[r²SCAN] orthorhombic HfTe5 [Cmcm, no. 63], on the lattice of CrTe5: calculated energy gap = 0.00 eV [expt.: unstrained HfTe5 (Cmcm): band gap 0.01 eV (single crystal, 4.2 K, magneto-infrared Landau level spectroscopy)]
[GGA-PBEsol] monoclinic Fe6PtPd [C2/m, no. 12], P4/mmm order: average volume per atom = 12.4 Å^3/atom
[HSE] trigonal Y2Pt3PdSn2 [P3m1, no. 156]: elastic stiffness constant C33 = 184.7 GPa, elastic stiffness constant C44 = 52.91 GPa, ν_H = 0.313, longitudinal sound velocity v_l (polycrystalline) = 4.256 km s⁻¹, transverse sound velocity v_t of the polycrystalline aggregate = 2.222 km s⁻¹, elastic Debye temperature θ_D = 272.1 K
[PET-OMAD-S (machine-learned potential)] tetragonal Pd4Ge [P4/nbm, no. 125]: average volume per atom = 15.3 Å^3/atom